Calculated properties

compound; symmetry; case; functional; lowest direct QP gap from one-shot GW starting from r2SCAN [eV]; G₀W₀/r²SCAN gap difference E_g(direct) − E_g(fundamental) [eV]; measured
KB5C; P4mm; -; G0W0@r2SCAN; 2.17; 0.08; -
Ra2AcTaO6; C2/m; -; G0W0@r2SCAN; 5.53; 0.11; -
SrZnPF; P4/nmm; -; G0W0@r2SCAN; 2.02; 0.00; -
zinc-blende CdSe; F-43m; start: r²SCAN; G0W0@r2SCAN; 1.72; 0.00; band gap = 1.7 eV (sphalerite, 300 K, direct)
InCl; P63mc; -; G0W0@r2SCAN; 3.76; 0.14; -
In3AlSe5S; Pm; -; G0W0@r2SCAN; 1.67; 0.05; -
Li2ZnGeO4 (lithium zinc orthogermanate); Pc; -; G0W0@r2SCAN; 6.19; 0.00; -
SrLaON; I41md; -; G0W0@r2SCAN; 1.96; 0.07; -
2H-molybdenum(IV) telluride; -; start: r²SCAN; G0W0@r2SCAN; 1.31; 0.32; smallest direct gap = 1.06 eV (roughly, as the A exciton's energy, at an unstated temperature, by spectroscopic ellipsometry, on exfoliated multilayer flakes)
dolomite-type barium titanium borate; R-3; start: r²SCAN; G0W0@r2SCAN; 5.00; 0.00; -
YP12I3; P-1; start: r²SCAN; G0W0@r2SCAN; 1.01; 0.00; -
Li2TiS3; Imm2; -; G0W0@r2SCAN; 2.11; 0.07; -
ScAl3O3N2; P63/mmc; -; G0W0@r2SCAN; 6.43; 0.57; -
Na5Li4Ta3S12; I-42m; start: r²SCAN; G0W0@r2SCAN; 4.81; 0.30; -
LiRhGeO4; Imma; -; G0W0@r2SCAN; 3.63; 0.05; -
Ca2MgN2; Cmc21; -; G0W0@r2SCAN; 2.86; 0.00; -